Simulation summary

- Cs4IrS4 [C2/m]: DFT-PBEsol (remark: not the ground state) volume per atom 34.2 A^3/atom
- MnCo2Sn [Fm-3m], +1% uniaxial strain along [110]: DFT-PBEsol volume per atom 12.9 A^3/atom [experiment: unstrained MnCo2Sn (Fm-3m): volume = 13.57 Å³/atom (diffraction)]
- Pt7V [Fm-3m], at 2 GPa: CHGNet 0.3.0 (machine-learned potential) volume per atom 15.2 A^3/atom
- ordered TaW0.8Mo0.2 [P4/mmm]: EAM (force field) volume per atom 16.8 A^3/atom
- C6F8O4 [P-1], at 1.5 GPa: PBEsol+D3 volume per atom 10.4 A^3/atom
- ordered Hf2.5Zr0.5Se4 [P1], ε_[001] = -0.5%, uniaxial: PET-MAD-S 1.6 (machine-learned potential) volume per atom 22.0 A^3/atom
- tetragonal Si2Y: DFT (LDA) volume per atom 18.4 A^3/atom [experiment: Si2Y (P6/mmm): volume = 17.53 Å³/atom (diffraction)]
- As8InPbSi2Zn4 [Amm2], ε_[010] = +1%, uniaxial: GAM volume per atom 25.5 A^3/atom
- Chevrel-phase Mo3Te4: MS1 volume per atom 25.5 A^3/atom [experiment: volume = 24.94 Å³/atom (293 K, diffraction)]
- orthorhombic BaSi2 [Pnma], (010)-plane biaxial strain: +0.75%: PET-OMAD-S+D3(BJ) (machine-learned potential) volume per atom 26.5 A^3/atom [experiment: unstrained BaSi2 (Pnma): volume = 29.03 Å³/atom (diffraction)]
- Ta7Ru [I4/mmm]: DFT-PBEsol volume per atom 17.0 A^3/atom
- Zr4GeCdC2 [P-6m2]: PET-MAD-S 1.6 (machine-learned potential) volume per atom 17.5 A^3/atom
- Mn3O6Te [R-3]: DFT-r2SCAN volume per atom 12.1 A^3/atom [experiment: volume = 12.11 Å³/atom (293 K, diffraction)]
- CuIn4O7 [C2/m]: r2SCAN+rVV10 volume per atom 13.4 A^3/atom
- AlBa2Ir [R3m]: DFT-r2SCAN volume per atom 37.3 A^3/atom
- Kr [Fm-3m]: r2SCAN+rVV10 volume per atom 43.1 A^3/atom
- Lu2C2N4O [C2/c], -0.5% biaxial strain in the (001) plane: PET-OMAD-S (machine-learned potential) volume per atom 11.1 A^3/atom
- Sr2MnNbO6 [Fm-3m], started as Fm-3m: SOGGA (remark: doubtful) volume per atom 11.6 A^3/atom
- Na2S4SiZn [I-4], at 2 GPa: DFT-PBEsol volume per atom 20.4 A^3/atom
- CuTa [Pm-3m]: PET-OMat-S (machine-learned potential) volume per atom 15.1 A^3/atom
- ordered Ga0.875Al0.125N [Cm], at 8 GPa: SevenNet-l3i5 (machine-learned potential) volume per atom 11.1 A^3/atom
- ordered Zr0.5Ti0.5Ir3 [Fm-3m], ε_[001] = -1.6%, uniaxial: TM volume per atom 14.7 A^3/atom
- Sn4SbAs2 [P1]: PET-OMat-S (machine-learned potential) volume per atom 31.5 A^3/atom
- Ru3ScZr2 [Immm]: DFT-r2SCAN volume per atom 17.4 A^3/atom